Computed values

CdZn3S2Se2 (space group P3m1)
functional: GGA-PBE
mean atomic volume: 23.2 Å3/atom

Ta2V3C5 (space group P-6m2)
functional: vdW-DF-cx
mean density of states in a window of roughly ±0.2 eV centred on EF: 0.958 states/eV per atom

CoRu3Si4 (space group Pm)
functional: DFT-LDA
net magnetization: 0.04 μ_B/atom

YGa2N3 (space group Immm)
functional: r²SCAN
remark: without LO-TO splitting
highest Γ-point phonon frequency: 613 cm^-1

LiNbO3-type MnTiO3
functional: GGA-PBEsol
max. atomic spin moment ms: 4.151 μB
lab value: ordered moment 3.9 μB (for Mn, at 2 K, by neutron diffraction)

ScCd2SbO6 (space group Fm-3m)
functional: r²SCAN
remark: doubtful: it includes the strain energy of another functional's geometry
heat of formation: -1.81 eV atom⁻¹

CuRh2Se4 (space group Fd-3m), +1.6% biaxial strain in the (001) plane
functional: r²SCAN
mean density of states in a window of roughly ±0.4 eV centred on EF: 0.459 states/eV per atom
E_strained − E_unstrained: 4.258 meV/atom
⟨σ∥⟩ (tension positive): 2.172 GPa

TaWMo2S8 (space group Pmm2), +1.6% strain applied along the [001] axis
functional: DFT-LDA
mean density of states in a window of roughly ±0.4 eV centred on EF: 0.227 states/eV per atom

wurtzite AlAs (space group P6_3mc)
functional: GFN1-xTB (tight binding)
mean atomic volume: 21.7 Å3/atom
lab value: AlAs (F-43m): volume 22.67 Å³/atom (diffraction)

InGaAl2Sb4 (space group P1), P1-type order, 54% pairs of dissimilar atoms
functional: r²SCAN
mean atomic volume: 30.7 Å3/atom

ScHO2 (space group P2_1/m)
functional: PBE0
theoretical minimum direct band gap: 6.700 eV

Cu3Au-type PtCu3
functional: vdW-DF-cx
mean density of states in a window of roughly ±0.2 eV centred on EF: 0.415 states/eV per atom

ScBN2 (space group R3m)
functional: GGA-PBE
effective mass of electrons: 1.38 m0

AlN (space group P6_3/mmc)
functional: r²SCAN+rVV10
mean atomic volume: 15.3 Å3/atom
lab value: AlN (P63mc): volume 10.43 Å³/atom (diffraction)

Ga5AlAs6 (space group P3m1)
functional: HSE06@PBE
theoretical E_gap: 1.02 eV

NiCuMg (space group P3m1)
functional: SevenNet-0 (machine-learned potential)
wavenumber of the lowest-lying optical phonon at the Brillouin zone centre (negative if imaginary): 62.98 cm^-1